First-principles data

- MgZnSi [P42/mmc], 1 + 1 superlattice: OFR2 volume 18.6 Å³ per atom
- bromargyrite (silver bromide): WC volume 22.8 Å³ per atom [measured: volume = 24.07 Å³/atom (diffraction)]
- Ti2FeIr [Fm-3m]: MACE-MPA-0 (machine-learned potential) volume 14.2 Å³ per atom
- Ta3Au [P4/mmm]: r2SCAN volume 17.8 Å³ per atom [measured: Ta3Au (Pm-3n): volume = 17.78 Å³/atom (diffraction)]